Computed values

formula & symmetry & system & method & remark & result & experimental value \\
\hline
YScN$_{2}$ & No. 59 & -0.75% biaxial strain in the (001) plane & PBEsol on HSE06 bands + SOC & - & 300 K electron mobility averaged over x, y and z 603.2 cm²/Vs; electron mobility μ$_{n}$ (avg. in strained plane, T = 300 K) 591.1 cm²/Vs; out-of-plane electron mobility at 300 K under in-plane strain 627.4 cm²/Vs; hole mobility at 300 K averaged over x, y and z 248.5 cm²/Vs; 300 K average hole mobility in the plane of the applied strain 272.8 cm²/Vs; 300 K hole mobility in the direction normal to the strained plane 199.9 cm²/Vs & - \\
zirconium trisulfide & No. 11 & -3% uniaxial strain along [010] & GFN1-xTB (tight binding) & doubtful: it relaxed to a cell whose proportions differ from the given one's by over 8% & atomic volume 18.8 A^3/atom & - \\
Mg$_{2}$Pt$_{6}$B & No. 225 & - & PET-MAD-S 1.6 (machine-learned potential) & - & longitudinal sound speed in the polycrystalline material 4.124 km s⁻¹; v$_{t}$ (polycrystal) 2.075 km s⁻¹; Debye temperature from elastic constants 282.5 K & - \\
VRuCoSi$_{3}$ & No. 160 & +1% biaxial strain in the (0001) plane & HISS & - & atomic volume 13.8 A^3/atom & - \\
TeAsCl & No. 156 & - & rVV10 & - & elastic constant C$_{13}$ 21.87 GPa; elastic constant C$_{33}$ 42.80 GPa; elastic constant C$_{44}$ 17.89 GPa; ν$_{VRH}$ 0.265 & - \\
scandium tantalate & No. 119 & - & r2SCAN+D3(BJ)-ATM & - & atomic volume 13.1 A^3/atom & - \\
ScRhGa$_{5}$ & No. 123 & - & PET-OMat-S (machine-learned potential) & without LO-TO splitting & highest Γ-point phonon frequency 245 cm-1 & - \\
MgCd$_{2}$ZnTe$_{4}$ & No. 160 & - & DFT (r2SCAN) & - & ε$_{s}$ 9.9 & - \\
RbIn2TlSe4 & P-6m2 & - & DFT (r2SCAN) & - & computed smallest valence-to-conduction band gap at the same k-point 1.449 eV & - \\
KReCl6 & R-3 & - & DFT (r2SCAN) & - & atomic volume 26.3 A^3/atom & - \\
Zr$_{4}$PtCu & No. 65 & - & DFT (PBEsol) & - & atomic volume 19.1 A^3/atom & - \\
Zr$_{4}$RuCu & No. 123 & - & DFT (PBEsol) & - & atomic volume 18.7 A^3/atom & - \\
Rh2PtCu3 & Amm2 & +6.75% shear strain between [100] and [010] & SOGGA11 & - & N(E) within ~0.2 eV of E$_{F}$ 1.253 states/eV per atom; E(ε) − E(0) 18.15 meV/atom; shear stress 6.387 GPa & - \\
Li$_{4}$Al$_{4}$SiGe$_{3}$ & No. 215 & - & DFT (PBEsol) & - & atomic volume 17.5 A^3/atom & - \\
CsRbO2 & C2221 & - & DFT-LDA & - & mean high-frequency relative permittivity 3.123; polarization-averaged long-wavelength refractive index 1.767 & - \\
SrCaMgPAs & Cmc21 & - & DFT (r2SCAN) & without LO-TO splitting & highest Γ-point phonon frequency 338 cm-1 & - \\
ilmenite-type ZnGeO3 & R-3 & - & WC & - & computed smallest valence-to-conduction band gap at the same k-point 2.612 eV & - \\
W$_{2}$Al$_{2}$S$_{5}$O$_{3}$ & No. 44 & - & vdW-DF3-opt2 & doubtful & N(E) within ~0.4 eV of E$_{F}$ 0.262 states/eV per atom & - \\
In$_{5}$GaP$_{4}$Sb$_{2}$ & No. 21 & - & DFT (PBEsol) & - & formation enthalpy -0.14 eV/atom & - \\
Mg5Au3 & Cmmm & - & DFT (r2SCAN) & - & atomic volume 18.3 A^3/atom & - \\
MgZn$_{7}$SSe$_{7}$ & No. 156 & - & r2SCAN+rVV10 & - & formation enthalpy -0.91 eV/atom & - \\
WInO$_{4}$ & No. 14 & -1.2% uniaxial strain along [100] & DFT (r2SCAN) & - & frequency of the lowest Γ-point optical mode (negative values denote imaginary frequencies) 88.55 cm-1 & - \\
manganese aluminum & No. 123 & at 5 GPa & DFT (PBEsol) & - & magnetic moment 0.90 μB/atom & - \\
LiScC & No. 216 & - & PBEsol on HSE06 bands + SOC & - & 300 K electron mobility averaged over x, y and z 266.2 cm²/Vs; μ$_{n}$ (∥ stress, 300 K) 266.2 cm²/Vs; average electron mobility perpendicular to the stress at 300 K 266.2 cm²/Vs; hole mobility at 300 K averaged over x, y and z 48.08 cm²/Vs; μ$_{p}$ (∥ stress, 300 K) 48.08 cm²/Vs; mean hole mobility transverse to the applied stress at 300 K 48.08 cm²/Vs & - \\
titanium(IV) nitride & No. 166 & - & DFT (PBEsol) & - & formation enthalpy -1.46 eV/atom & - \\
Al$_{2}$B$_{4}$AsP$_{3}$Sb$_{2}$ & No. 8 & - & DFT (PBEsol) & - & atomic volume 16.9 A^3/atom & - \\
W & P6/mmm & - & DFT (r2SCAN) & - & atomic volume 16.3 A^3/atom & W (Im-3m): volume 15.85 Å³/atom (diffraction) \\
RbAg$_{2}$RhF$_{6}$ & No. 148 & +1.6% biaxial strain in the (11-20) plane, other dimensions held & DFT (r2SCAN) & without LO-TO splitting & highest Γ-point phonon frequency 505 cm-1 & - \\
TiNiAl$_{2}$ & No. 63 & - & DFT (r2SCAN) & - & calculated density 4.653 g/cm^3; mean NN distance 2.385 angstrom; lattice parameter a 3.964 angstrom; unit-cell parameter b 9.239 angstrom; c-axis length 6.256 angstrom; mean Ti-site bond distance (CN = 13) 2.896 angstrom & - \\
Ba$_{3}$Hf$_{2}$PbO$_{9}$ & No. 164 & - & hybrid DFT (HSE06) & - & computed bandgap 4.64 eV & - \\
In2AuSn2 & P3m1 & - & PET-OMat-S (machine-learned potential) & - & bulk modulus B 43 GPa & - \\
Cs$_{3}$ZnF$_{6}$ & No. 2 & - & DFT (PBEsol) & - & atomic volume 20.2 A^3/atom & - \\